First-principles data

rVV10 gives Zr3TiS5Se3 [P3m1] a density of 4.262 g/cm³, a mean distance to the nearest neighbour of 2.588 Å, a lattice constant a of 3.692 Å, a lattice constant c of 23.72 Å and a mean distance from the Zr site to its 6 nearest neighbours of 2.625 Å.
DFT (PBEsol) gives W [Fm-3m] a density of 19.10 g/cm³, a mean distance to the nearest neighbour of 2.828 Å, a lattice constant a of 3.999 Å and a mean distance from the W site to its 12 nearest neighbours of 2.828 Å. When W (bcc, Im-3m) is measured, the density is 19.25 g/cm³ (293 K, X-ray diffraction). When W (γ (fcc, A1), Fm-3m) is measured, a = 4.13 Å (film, 298 K).
r2SCAN meta-GGA gives Ga2NAs [P-4m2] a density of 5.747 g/cm³, a mean distance to the nearest neighbour of 2.140 Å, a lattice constant a of 3.608 Å, a lattice constant c of 5.069 Å and a shortest distance from Ga to another atom of 2.066 Å.
DFT-LDA gives K2SeBr6 [Fm-3m] (+2% axial strain in the [110] direction) a density of 4.083 g/cm³, a mean distance to the nearest neighbour of 2.772 Å, a shortest distance from Se to its first shell of neighbours of 2.543 Å, a longest distance from Se to its first shell of neighbours of 2.549 Å and a mean transverse strain of -0.626 %.
DFT (PBE) gives Au4SSe [Amm2] a density of 9.716 g/cm³, a lattice constant b of 4.653 Å and a mean distance from the Au site to its first shell of neighbours of 2.770 Å.
DFT (PBEsol) predicts that CuIn [Pm-3m] has a density of 8.876 g/cm³, a mean distance to the nearest neighbour of 2.788 Å, a lattice constant a of 3.219 Å and a shortest distance from Cu to another atom of 2.788 Å.
r2SCAN meta-GGA gives In5GaAl2N6Sb2 [Pm] a density of 6.202 g/cm³, a mean distance to the nearest neighbour of 2.115 Å, a lattice constant a of 5.709 Å, a lattice constant b of 3.278 Å, a lattice constant c of 14.67 Å and a β of the conventional cell of 90.02 °.
DFT (PBE) predicts that LaAu2Si2 [I4/mmm] has a density of 9.865 g/cm³, a mean distance to the nearest neighbour of 2.651 Å, a lattice constant a of 4.384 Å, a lattice constant c of 10.32 Å and a mean distance from the Au site to its 4 nearest neighbours of 2.597 Å. Experimentally, it has a = 4.337, c = 10.18 Å (diffraction).
DFT (PBE) predicts that LiAgSbNbO6 [R3] has a density of 6.038 g/cm³, a mean distance to the nearest neighbour of 2.028 Å, a lattice constant a of 5.401 Å, a lattice constant c of 13.89 Å and a mean distance from the Ag site to its 3 nearest neighbours of 2.305 Å.
DFT (PBEsol) gives FePt3B4 [Pm] a density of 14.35 g/cm³, a mean distance to the nearest neighbour of 1.997 Å, a lattice constant a of 4.124 Å, a lattice constant b of 3.189 Å, a lattice constant c of 6.181 Å and a β of the conventional cell of 103.1 °.
PBE+D3(BJ) gives InGaTe2 [P63mc] a density of 5.605 g/cm³, a mean distance to the nearest neighbour of 2.696 Å, a lattice constant a of 4.187 Å, a lattice constant c of 17.16 Å and a mean distance from the Te site to its 3 nearest neighbours of 2.774 Å.
DFT-LDA gives Ba2HfTiO6 [Fm-3m] (remark: doubtful: the cells may differ in a second way, such as a distortion that only some of them made, so their differences needn't come from the stated change) a density of 7.545 g/cm³ and a mean distance to the nearest neighbour of 2.155 Å.
DFT (PBEsol) gives Ge3SSe2 [Immm] a density of 5.474 g/cm³, a mean distance to the nearest neighbour of 2.715 Å, a lattice constant a of 3.876 Å, a lattice constant b of 5.490 Å, a lattice constant c of 11.63 Å and a mean distance from the Ge site to its 6 nearest neighbours of 2.743 Å.
DFT (PBE) predicts that MnRu6Al [P4/mmm] has a density of 10.42 g/cm³, a mean distance to the nearest neighbour of 2.651 Å, a lattice constant a of 3.789 Å, a lattice constant c of 7.638 Å and a mean distance from the Ru site to its 12 nearest neighbours of 2.687 Å.
DFT (PBEsol) predicts that Sr2LaRuO6 [R-3] (remark: not the ground state) has a density of 5.852 g/cm³, a mean distance to the nearest neighbour of 2.104 Å, a lattice constant a of 5.996 Å and a lattice constant c of 13.98 Å.
rVV10 gives GeSe2 [P-3m1] a density of 5.421 g/cm³, a mean distance to the nearest neighbour of 2.636 Å, a lattice constant a of 3.713 Å, a lattice constant c of 5.913 Å and a mean distance from the Ge site to its 6 nearest neighbours of 2.636 Å. Experimentally, GeSe2 (orthorhombic) has a density of 4.345 g/cm³.
DFT (PBEsol) predicts that Mn2Ni4PbGa [R-3m] has a density of 10.02 g/cm³, a mean distance to the nearest neighbour of 2.441 Å, a lattice constant a of 4.130 Å, a lattice constant c of 20.93 Å and a mean distance from the Pb site to its 14 nearest neighbours of 2.801 Å.
r2SCAN meta-GGA gives ZnAl2GeO6 [P-6m2] a density of 4.604 g/cm³, a mean distance to the nearest neighbour of 1.846 Å, a lattice constant a of 3.125 Å, a lattice constant c of 12.28 Å and a mean distance from the Al site to its 6 nearest neighbours of 2.038 Å.
DFT (PBEsol) gives WCo3 [Pmmm] (spins antiparallel between neighbouring (110) planes) a density of 13.15 g/cm³ and a mean distance to the nearest neighbour of 2.427 Å.
DFT (PBE) predicts that NbRu2Ag [Fm-3m] has a density of 10.68 g/cm³, a mean distance to the nearest neighbour of 2.730 Å, a lattice constant a of 6.304 Å and a mean distance from the Nb site to its 8 nearest neighbours of 2.730 Å.
DFT-LDA predicts that OsCoNiSi6 [Imm2] has a density of 6.583 g/cm³, a mean distance to the nearest neighbour of 2.312 Å, a lattice constant a of 3.793 Å, a lattice constant b of 5.516 Å, a lattice constant c of 11.49 Å and a mean distance from the Os site to its 8 nearest neighbours of 2.434 Å.
rev-vdW-DF2 gives TiMoSe4 [P-6m2] a density of 6.014 g/cm³, a mean distance to the nearest neighbour of 2.553 Å, a lattice constant a of 3.383 Å and a mean distance from the Se site to its 3 nearest neighbours of 2.553 Å.
DFT (PBE) gives In2SbAs [P3m1] a density of 5.413 g/cm³, a mean distance to the nearest neighbour of 2.725 Å, a lattice constant a of 4.510 Å, a lattice constant c of 7.424 Å and a mean distance from the In site to its 4 nearest neighbours of 2.771 Å.
DFT (PBEsol) gives HgTe [P63mc] a density of 7.867 g/cm³, a mean distance to the nearest neighbour of 2.820 Å, a lattice constant a of 4.606 Å, a lattice constant c of 15.08 Å and a mean distance from the Hg site to its 4 nearest neighbours of 2.823 Å. Experiment gives HgTe (cubic, F-43m) a density of 8120 kg/m³.